Computed values

| Compound | Space group | System | Functional | Remark | Result | experiment |
|---|---|---|---|---|---|---|
| TiRuSr₂O₆ | P4/mmm | (001)-plane biaxial strain: +1.6%, cell clamped out of plane | DFT-PBE | - | ⟨dNN⟩ 2.142 Å; distance from strontium to the closest atom in its first coordination shell 2.789 Å; first-shell Sr bond distance (max.) 2.846 Å | - |
| Ni₆PdFe | P4/mmm | +4.5% (001) biaxial strain | DFT-PBEsol | - | magnetic moment per atom 0.8 Bohr magnetons per atom | - |
| 8H-carborundum | P6₃mc | -0.75% (0001) biaxial strain | DFT-PBE | - | lattice strain perpendicular to the (0001) planes 0.155 % | - |
| CuPt-ordered Ga₀.₅In₀.₅Sb | R3m | - | DFT-PBEsol | - | V/N 31 Å³/atom | - |
| SnGeSiN₄ | Cm | +1% (001) biaxial strain | WC | - | calculated bandgap 1.0 eV | - |
| 1T-HfSe2 | P-3m1 | - | CHGNet 0.3.0+D3(BJ) (machine-learned potential) | without LO-TO splitting | top zone-centre optical mode 213 cm^-1 | - |
| Sn2S3Se | P3m1 | - | PBE+D3(BJ) | doubtful: the gap is so narrow that the bands may be inverted | me* 0.34 mₑ | - |
| Ni₅Sc | P6/mmm | - | DFT-PBE | - | V/N 13 Å³/atom | volume 12.34 Å³/atom (diffraction) |
| ZrHf₃S₃Se₅ | P3m1 | (0001)-plane biaxial strain: +3.6%, cell clamped out of plane | PBE+D3(BJ) | - | me* 0.59 mₑ | - |
| yttrium(III) oxide (Y₂O₃) | R3̄c | -0.75% (0001) biaxial strain | PET-OMAD-S (machine-learned potential) | - | strain energy 1.898 meV per atom; direction-averaged in-plane stress σip (positive for tension) -2.633 GPa | - |
| cubic perovskite RbMgF3 | Pm-3m | - | SevenNet-0 (machine-learned potential) | - | isotropic shear modulus μ (Hill approximation) 37.88 GPa; VRH-averaged elastic modulus E 94.64 GPa; c11 105.2 GPa; c12 41.71 GPa; c44 42.66 GPa; maximum zone-centre vibrational frequency of the computational cell 418.9 cm^-1 | - |
| Bi₃AlSc₂ | P6̄m2 | - | optB88-vdW | - | average DOS within approximately ±0.2 eV of the Fermi level 0.376 states/eV per atom | - |
| InTlAsBr | Fmmm | +2% (100) biaxial strain | DFT-PBE | - | V/N 33 Å³/atom | - |
| ZrSiCSn | P3m1 | - | DFT-PBE | - | V/N 18 Å³/atom | - |
| magnesium germanium nitride (MgGeN₂) | P3m1 | - | PET-MAD-S 1.6 (machine-learned potential) | - | V/N 12 Å³/atom | - |
| Cu2Ru2AsSb | P4mm | - | PET-OMat-S (machine-learned potential) | - | c44 14.81 GPa | - |